{"compound": "tetragonal FeZr₂", "space_group": "I4/mcm, tetragonal", "method": "r2SCAN", "atomic volume [Å³ per atom]": 19, "measured": "volume = 19.01 Å³/atom (diffraction)"}